DFT results

formula & symmetry & case & theory & remark & result & lab value \\
\hline
NbAlCo4 & F-43m & - & HSEsol & - & volume 11.4 Å³/atom & - \\
Ge2S2SeTe & P3m1 & - & rVV10 & - & lowest optical phonon at the zone centre (negative if imaginary) 22.41 cm⁻¹ & - \\
Zr2NiAs4 & P-4m2 & - & DFT-HSE06 & - & calculated band gap 0.00 eV & - \\
Ti2SiSb3 & P-4m2 & - & DFT-HSE06 & - & density of states within about 0.2 eV of the Fermi level 0.292 states/eV per atom & - \\
YNi3Cu2 & P6/mmm & ε_biax = +1.5% in the (0001) plane, all other strains zero & MACE-MPA-0 (machine-learned potential) & - & energy relative to the unstrained cell 5.526 meV/atom; mean in-plane stress, positive in tension 4.035 GPa & - \\
CoB & Pnma & - & r²SCAN+rVV10 & - & volume 7.5 Å³/atom & volume 7.86 Å³/atom (diffraction) \\
ScSbSe3 & P21/m & - & PET-OMAD-S+D3(BJ) (machine-learned potential) & - & volume 24.1 Å³/atom & - \\
Rb2LiBi & Cmcm & ε_biax = +2% in the (001) plane, all other strains zero & DFT-r2SCAN & - & calculated smallest direct gap 0.833 eV & - \\
Lu3FeSb & Pm-3m & - & DFT-HSE06 & without LO-TO splitting & highest zone-center phonon frequency 181 cm-1 & - \\
Sn3CSi & R3m & - & SCAN+rVV10 & doubtful: it includes the strain energy of another functional's geometry & formation energy 0.60 eV/atom & - \\
Zn2SbBr & I-42d & - & DFT-r2SCAN & - & lowest optical phonon at the zone centre (negative if imaginary) 24.29 cm⁻¹; mean electronic relative permittivity 7.212; long-wavelength refractive index (mean over directions) 2.685 & - \\
YGa4AlN6 & P3m1 & - & PBEsol+SOC & - & calculated smallest direct gap 1.955 eV & - \\